Simulation summary

* In3Ag2Y2 (space group C2/m, #12): HSE06 V/N 23.6 Å^3/atom
* Ga2Cu2ZrHf (space group P-6m2, #187), +1% [0001] uniaxial strain, lateral dimensions fixed: BEEF-vdW average DOS within approximately ±0.4 eV of the Fermi level 0.688 states/eV per atom, strain energy per atom 0.671 meV/atom, applied uniaxial stress (σ > 0 for tension) 1.355 GPa
* GaZn2Au (space group P4/mmm, #123): TASK average DOS within approximately ±0.2 eV of the Fermi level 0.247 states/eV per atom, ⟨vF⟩ 10.96 10⁵ m/s
* TiPbBa2O6 (space group Fm-3m, #225), +3% (001) biaxial strain: PBEsol crystallographic density Dx 7.139 g/cm³, mean distance to the closest neighbouring atom 2.181 Å, shortest O nearest-neighbour distance 1.925 Å, maximum first-shell bond length around oxygen 2.228 Å, strain perpendicular to the (001) plane -1.761 %
* V5MgO12 (space group C2, #5), -2% [100] uniaxial strain: r2SCAN V/N 13.2 Å^3/atom
* Ni3Pt4Co3Mn2 (space group P2/m, #10): PBEsol shortest Ni nearest-neighbour distance 2.547 Å, maximum first-shell bond length around nickel 2.693 Å
* Ru2Co8In5Ga (space group I4/mmm): r2SCAN average DOS within approximately ±0.4 eV of the Fermi level 0.591 states/eV per atom, DOS spin polarization near EF -23.07 %, largest single-site spin moment (m_max) 1.816 μ_B
* Rh7Ag (space group Fm-3m), +2.4% biaxial strain in the (001) plane: PET-MAD-S 1.6 (machine-learned potential) V/N 14.4 Å^3/atom
* BiScPb2O6 (space group Fm-3m, #225), lattice parameters set to Pb2ScNbO6 values: HSE06 electron effective mass m* 0.33 m_e
* Zn2Cd2STe3 (space group R3m, #160), lattice parameters set to Hg2Zn2STe3 values: B1WC theoretical band gap 0.92 eV
* terbium monotelluride (space group Fm-3m, #225): PBEsol V/N 29.0 Å^3/atom [expt.: volume 28.40 Å³/atom (diffraction)]
* Cu2Pb2PBi3 (space group C2): PBEsol average DOS within approximately ±0.2 eV of the Fermi level 0.297 states/eV per atom
* MnFe2Si (space group Fm-3m), +3% biaxial strain in the (001) plane: MS-B86bl average DOS within approximately ±0.2 eV of the Fermi level 0.473 states/eV per atom, ⟨vF⟩ 1.896 10⁵ m/s, DOS spin polarization near EF 97.20 %, largest single-site spin moment (m_max) 2.543 μ_B, average in-plane normal stress (+ tensile, − compressive) 7.786 GPa
* Cu7Au3 (space group C2/m, #12), +2.4% [100] uniaxial strain: HSE06 theoretical band gap 0.00 eV
* zinc-blende manganese telluride, +1.5% equibiaxial strain in (111), other strain components zero: MS-PBEl theoretical band gap 0.34 eV [expt.: MnTe (zincblende, F-43m): band gap 3.18 eV (film, 10 K)]
* BeMg2SeTe2 (space group Imm2), -2.4% biaxial strain in the (010) plane: HSEsol theoretical lowest direct bandgap 2.107 eV, 50th-percentile optical transition energy 6.072 eV
* RuK2I6 (space group Fm-3m, #225): MACE-MPA-0 (machine-learned potential) lowest zone-center optical phonon frequency (negative if imaginary) -28.33 1/cm
* Cr3Mo3Ge2 (space group R32): r2SCAN (remark: doubtful: it includes the strain energy of another functional's geometry) heat of formation 0.00 eV per atom
* Fe2VC (space group Pna21, #33), -2.25% [100] uniaxial strain: PBEsol average DOS within approximately ±0.4 eV of the Fermi level 0.956 states/eV per atom, DOS spin polarization near EF -14.79 %, largest single-site spin moment (m_max) 0.773 μ_B, strain energy per atom 5.329 meV/atom, applied uniaxial stress (σ > 0 for tension) -8.111 GPa
* Cd3Se2Te (space group P3m1): PBEsol V/N 30.2 Å^3/atom
* Nb4Ti (space group C2/m, #12): PET-OMAD-S (machine-learned potential) bulk modulus B0 136 GPa
* Bi2SbGaS6 (space group R3m, #160), under 3 GPa: rVV10 (remark: doubtful: the gap is so narrow that the bands may be inverted) hole conductivity effective mass (directional harmonic mean) 0.434 m_e
* GaCd2AgSe4 (space group Pm, #6): HSE06 (remark: doubtful: it includes the strain energy of another functional's geometry) heat of formation -0.59 eV per atom
* BiAuSr (space group P63/mmc, #194): PET-OMAD-S (machine-learned potential) V/N 28.9 Å^3/atom [expt.: volume 28.80 Å³/atom (diffraction)]
* TlAsP2Se6 (space group P21, #4), lattice parameters set to TlAsP2S6 values: MN15 theoretical lowest direct bandgap 2.850 eV
* InB3AsSb3 (space group Amm2): PBEsol (remark: doubtful) k (589 nm) 0.613
* Y2Pt2In (space group P4/mbm): HLE17 (remark: doubtful) average DOS within approximately ±0.2 eV of the Fermi level 0.556 states/eV per atom
* MoZr4N4 (space group I4/m, #87): PET-OMAD-S (machine-learned potential) heat of formation -1.63 eV per atom
* P4SO7 (space group P-1, #2): r2SCAN+D3(BJ) V/N 14.8 Å^3/atom
* Ru2NiAl2 (space group I4mm), +1.2% uniaxial strain along [001]: vdW-DF3-opt2 average DOS within approximately ±0.2 eV of the Fermi level 1.104 states/eV per atom
* Ti2NbVSi4 (space group Pmmm), -4.5% biaxial strain in the (010) plane: r2SCAN average DOS within approximately ±0.2 eV of the Fermi level 0.407 states/eV per atom, strain energy per atom 77.23 meV/atom, average in-plane normal stress (+ tensile, − compressive) -20.85 GPa
* iodine pentafluoride (space group Cmc21, #36): HSE06+D3 theoretical band gap 6.57 eV